According to r²SCAN, monoclinic CaSnP₄O₁₂ [C2/c, monoclinic] has an atomic volume of 15 Å³ per atom.
At the r²SCAN+rVV10 level, cubic AgCr₂Te₄ [Fd-3m, cubic] shows an atomic volume of 27 Å³ per atom. Experiment gives it a volume of 26.25 Å³/atom (diffraction).
According to r²SCAN, rhombohedral bismuth sulfate [R-3, rhombohedral] has an atomic volume of 17 Å³ per atom.
According to r²SCAN+rVV10, monoclinic GeSi₂As₃ [C2/m, monoclinic] has an atomic volume of 23 Å³ per atom.
At the r²SCAN level, a random substitutional alloy of Cr₀.₅V₀.₅B [Cmcm, orthorhombic] shows an atomic volume of 9 Å³ per atom.
According to r²SCAN, a random substitutional alloy of Ni₁.₅Ag₁.₅Pt [Pm-3m, cubic] has an atomic volume of 14 Å³ per atom.
According to r²SCAN, hexagonal Ti₃GeC₂ [P6₃/mmc, hexagonal] has an atomic volume of 12 Å³ per atom.
At the r²SCAN level, a random substitutional alloy of Nb₂.₂₅V₀.₇₅B₂ [P4/mbm, tetragonal] shows an atomic volume of 12 Å³ per atom.
According to r²SCAN+rVV10, monoclinic Ba₆Pd₂Au [C2/m, monoclinic] has an atomic volume of 45 Å³ per atom.
According to r²SCAN+rVV10, a random alloy of Mo0.65Zr0.35S2 [R3m] has an atomic volume of 19 Å³ per atom.
According to r²SCAN, a random substitutional alloy of CuAl₀.₅Rh₀.₅O₂ [R-3m, rhombohedral] has an atomic volume of 11 Å³ per atom.
According to r²SCAN, CaTe3O8 [C2/c] has an atomic volume of 13 Å³ per atom. Measurements on it find a volume of 13.37 Å³/atom (diffraction).